Simulation summary

Task: estimate the PET-MAD (a learned potential that was trained on r2SCAN), at its own relaxed structure and not DFT's result for monoclinic HfO2 in P21/c.
Answer: average volume per atom 11.6 Å3/atom
In experiments on HfO2 (P21/c), the volume is 11.53 Å³/atom (diffraction).

Q: What does AM05 give for tetragonal BaC2 in I4/mmm?
A: The average volume per atom is 22.6 Å3/atom.

Task: estimate the rev-vdW-DF2 result for monoclinic Cs3Nb2AsSe11 in Cc, monoclinic.
Answer: E_form -0.77 eV per atom

Task: estimate the r2SCAN+rVV10 result for rock-salt KCl in Fm-3m, cubic.
Answer: static dielectric constant κ 4.4
As measured, KCl (Fm-3m) has a static permittivity of 4.84 (tabulated).

Q: What does r2SCAN+D3 give for spinel ZnCr2S4 in Fd-3m (remark: D3 may have made this false)?
A: The average volume per atom is 17.7 Å3/atom.
In experiments on it, the volume is 17.72 Å³/atom (diffraction).

Q: What does HSEsol give for α-SnO in P4/nmm, tetragonal?
A: The E_form is -1.28 eV per atom.
As measured, it has a formation enthalpy of -286 kJ/mol, or -1.48 eV/atom (tetragonal).

Q: What does LDA give for chalcocyanite (CuSO4) (remark: in its own antiferromagnetic order)?
A: The total magnetic moment per atom is 0.00 μ_B/atom.

Task: estimate the LDA result for B1 YbAs.
Answer: polycrystalline shear modulus G 36.8 GPa, polycrystalline Young's modulus E 94.3 GPa, isotropic Poisson ratio ν 0.280, C11 185 GPa, C12 14.5 GPa and C13 14.5 GPa
As measured, YbAs (Fm-3m) has a C11 of 250.5 GPa (NaCl structure, single crystal, Brillouin scattering) and a C12 of 147.8 GPa (NaCl structure, single crystal, Brillouin scattering).